Computed values

cubic iron disulfide by revTPSS => second-order elastic constant C33 417 GPa, second-order elastic constant C44 117 GPa, second-order elastic constant C66 117 GPa; vs experimental value: C44 109.4 GPa (single crystal, 300 K)
rhombohedral potassium magnesium carbonate (space group #166) by PBE+D3 => second-order elastic constant C33 59.9 GPa, second-order elastic constant C44 10.7 GPa, second-order elastic constant C66 56.6 GPa
cubic europium(II) fluoride by r2SCAN+rVV10 => second-order elastic constant C33 128 GPa, second-order elastic constant C44 32.1 GPa, second-order elastic constant C66 32.1 GPa; vs experimental value: C44 29.9 GPa (fluorite, single crystal, 300 K, ultrasonic)
zinc-blende ZnS by optB86b-vdW => second-order elastic constant C33 100 GPa, second-order elastic constant C44 46.4 GPa, second-order elastic constant C66 46.4 GPa; vs experimental value: C44 45 GPa (zincblende, 298 K)